Calculated properties

According to r2SCAN, PbCd3SeTe3 (space group R3m) has a hole effective mass m_h* harmonically averaged over directions of 1.620 m₀.
At the PBEsol level, Mg2HgZnS4 (space group I-42m, tetragonal) (under +2.25% shear between [100] and [001]) shows a m_e* of 0.19 m₀.
According to PBEsol, KGdTe2 (space group R-3m, rhombohedral) (uniaxial [1-100] strain of +0.5%) has a largest local spin magnetic moment μ_spin of 6.954 μB, an energy relative to the unstrained structure of 0.112 meV/atom and a σ_uniaxial (tensile > 0) of 0.207 GPa.
At the HSE12s level, Co2PdPtNi8 (space group C2/m, monoclinic) shows a calculated VBM–CBM gap of 0.00 eV.
According to AM05, TiFeN (space group P4/nmm, tetragonal) (remark: doubtful: it includes the strain energy of another functional's geometry) has a ΔH_f of -1.26 eV per atom.
At the r2SCAN level, Ga4NAs3 (space group Cm, monoclinic) shows a lattice constant a of 12.59 Å, a unit-cell parameter b of 3.819 Å, a unit cell dimension c of 6.607 Å, a mass density of 5.508 g/cm3, a mean nearest-neighbour distance of 2.208 Å and a β (conventional cell) of 100.6 °.
According to r2SCAN, Pd5GeP (space group P4/mmm, tetragonal) has a V/N of 14.9 Å^3/atom.
According to OFR2, Al8N4AsP3 (space group Cm) (+2.25% uniaxial strain along [010], other dimensions held) has a calculated VBM–CBM gap of 0.18 eV.
According to PET-OMAD-S+D3(BJ) (machine-learned potential), C20H8N2S4 (space group P21) (at 6 GPa) has a min. optical phonon freq. at Γ (imag. as negative) of 31.74 1/cm.
At the PET-OMat-S (machine-learned potential) level, ordered InP0.8Sb0.2 (space group R3m, rhombohedral) shows a min. optical phonon freq. at Γ (imag. as negative) of 30.72 1/cm.
At the mBJ level, MgAlInS2Te2 (space group C2) (on the lattice of CdAlInS2Te2) shows a m_e* of 0.34 m₀.
According to HISS, ordered In0.5Al0.5N (space group P-3m1, trigonal) has a calculated VBM–CBM gap of 2.88 eV. Experiment gives In0.5Al0.5N (alloy, wurtzite, P63mc) an optical gap of 2.56 eV (film, sputtered on sapphire, degenerate n-type 10^20-10^21 cm-3, Burstein-Moss shifted).
At the TM level, In4N2AsSb (space group Pmm2, orthorhombic) shows a density of states N(E) averaged over approximately E_F ± 0.2 eV of 0.203 states/eV per atom.
At the vdW-DF-C09 level, InBiSb2S3Te3 (space group Cm, monoclinic) (Cm chemical order, 100% hetero-pairs) (remark: doubtful: it includes the strain energy of another functional's geometry) shows a ΔE vs. Pm order of -2.479 meV/atom.
At the PBEsol level, MgO shows a VRH Poisson's ratio of 0.186, a polycrystalline longitudinal sound velocity of 9.536 km s⁻¹, a polycrystalline shear wave velocity of 5.921 km s⁻¹ and a Debye temperature derived from elastic moduli of 922.2 K. As measured, it has a Poisson's ratio of 0.18 (295 K, Voigt-Reuss-Hill average of measured elastic constants), a longitudinal speed of sound of 9.68 km/s (periclase, 298 K, isotropic average from elastic moduli), a transverse speed of sound of 6.05 km/s (Voigt-Reuss-Hill average of measured elastic constants) and a Debye temperature of 946 K (periclase, single crystal).
At the r2SCAN level, Ge7S5Se2 (space group C2/m, monoclinic) shows an average distance from the Ge site to its 6 nearest neighbors of 2.736 Å.
According to PBEsol, CsKNa2Mg4As4 (space group I4mm) has a m_e* of 0.12 m₀.
According to MS2, La2Pt4InPb3 (space group P-4m2, tetragonal) has a V/N of 23.3 Å^3/atom.
According to PET-OMat-S (machine-learned potential), FeCoNi2B4 (space group Pm, monoclinic) has a ΔH_f of -0.31 eV per atom.
According to HSE06, K4Au2PBi (space group Amm2) (+2% uniaxial strain along [100]) has a calculated E_g (direct) of 1.554 eV, an energy relative to the unstrained structure of 0.774 meV/atom and a σ_uniaxial (tensile > 0) of 0.219 GPa.
At the HSE06 level, Rh3Zn2In (space group P4/mmm, tetragonal) shows a min. optical phonon freq. at Γ (imag. as negative) of 101.7 1/cm.
At the MACE-MPA-0+D3(BJ) (machine-learned potential) level, InScZnO4 (space group R3m) shows a V/N of 12.8 Å^3/atom.
According to r2SCAN, In2O3 (space group C2/m, monoclinic) (at p = 4 GPa) has a calculated VBM–CBM gap of 1.30 eV. Experiment gives In2O3 (Ia-3) at ambient pressure a band gap of 2.62 eV (single crystal, indirect forbidden transition, optical absorption).
According to HSE06, Cs2NaRhF6 (space group Fm-3m) has a calculated E_g (direct) of 4.441 eV and a median energy of optical transitions of 14.86 eV.